According to DFT-PBE, HfZrSiO<sub>6</sub> (space group P2, monoclinic) has a cell volume per atom of 21 Å³/atom. According to DFT-PBE, AgCo(11-20) (space group P-6m2, hexagonal) (thickness t = 4.1 Å) has an electronic density of states near the Fermi level (within about 0.2 eV) of 0.971 states/eV per atom, an electron spin polarization in an energy window around E<sub>F</sub> of -64.91 % and a maximum spin magnetic moment on a single atom of 1.940 μ_B. According to DFT-PBEsol, a neutral W vacancy (6-fold site) in W<sub>2</sub>GaCuO<sub>8</sub> (space group P2, monoclinic) (24-atom host supercell) has a mean outward relaxation of the nearest neighbours around the defect of 0.205 angstrom and a greatest distance moved by any host atom of 0.361 angstrom. At the PBE+D3(BJ) level, Bi replacing Mo (site 1 of 3) in Mo<sub>2</sub>SSe<sub>3</sub> (space group P-6m2, hexagonal) (1 out of 12) shows an a-axis lattice constant of 3.309 angstrom, a lattice parameter c of 24.93 angstrom, a doped-site bond distance d<sub>avg</sub>, averaged over the 6 nearest neighbours of 2.766 angstrom and a relative variation of the volume per atom of 3.343 %. At the MACE-MPA-0 (machine-learned potential) level, the (11-20) surface of ScNb (space group P-6m2) (9.2 Å film) shows a γ<sub>surf</sub> of 1.3 J m-2. According to DFT-PBEsol, dhcp Al(0001) (thickness t = 4.7 Å) has a γ<sub>surf</sub> of 0.9 J m-2. Experimentally, Al (Fm-3m) has a mean surface energy of 1.08 J/m² (solid at melting point). At the DFT-PBE level, Ni (space group Fm-3m, cubic) shows an electronic density of states near the Fermi level (within about 0.4 eV) of 1.548 states/eV per atom, an electron spin polarization in an energy window around E<sub>F</sub> of -68.82 %, a maximum spin magnetic moment on a single atom of 0.649 μ_B, a directionally averaged bare plasma frequency of 6.989 eV and a mean ρ<sub>0</sub> × λ over crystal directions of 4.165 10⁻¹⁶ Ω m². As measured, Ni (Fm-3m) has an ordered moment of 0.62 μB (for Ni, neutron scattering) and a plasma energy of 4.9 eV. As measured, Ni (Fm-3m) has a product of resistivity and mean free path of 18.3 10⁻¹⁶ Ω m² (film, 295 K, by Fuchs' model, Fuchs-Sondheimer fit of resistivity against thickness). According to DFT-PBE, CdAu<sub>2</sub>NaGe<sub>2</sub>(100) (space group Imm2, orthorhombic) (thickness t = 4.3 Å) has a γ<sub>surf</sub> of 0.5 J m-2.